Simulation summary

Calculations on zircon-type gadolinium vanadate with PET-OMat-S (machine-learned potential) yield a mean atomic volume of 14.2 Å³ per atom. Measurements on it find a volume of 13.63 Å³/atom (diffraction).
Calculations on PbAlAg₂La (I4₁/amd) with GGA-PBEsol yield an enthalpy of formation of -0.33 eV/atom.
With GGA-PBEsol, we obtain for beta-gallium(III) selenide (Cc) (+0.5% [010] uniaxial strain) a mean atomic volume of 24.5 Å³ per atom. Experiment gives unstrained Ga2Se3 (Cc) a volume of 24.56 Å³/atom (diffraction).
With HSE, we obtain for Ag3AsO4 (P-43n) (remark: doubtful) a theoretical lowest direct bandgap of 1.339 eV. Measurements on it find a band gap of 1.55 eV (powder, diffuse reflectance).
Calculations on CrTa₂ (I4/mmm) with r²SCAN yield a D(E) averaged from about 0.2 eV below to about 0.2 eV above E_F of 1.118 states/eV per atom, a ⟨v_F⟩ of 3.808 10⁵ m/s, a G_VRH of 35.60 GPa, a polycrystalline Young's modulus (Hill) of 101.3 GPa, an elastic stiffness c11 of 343.4 GPa and an elastic stiffness c12 of 152.4 GPa.
Calculations on MnCaO₂ (P4/mmm) (at the lattice parameters of CaFeO₂) with r²SCAN yield a mean distance to the closest neighbouring atom of 2.081 Å and an average of the 4 shortest interatomic distances from the Mn site of 1.940 Å.
With SevenNet-l3i5 (machine-learned potential), we obtain for In₅Pd₄Co (P4/mmm) a mean atomic volume of 17.7 Å³ per atom.
With PET-OMAD-S (machine-learned potential), we obtain for InGa3Al3Sb7 (R3m) a K_0 of 47 GPa.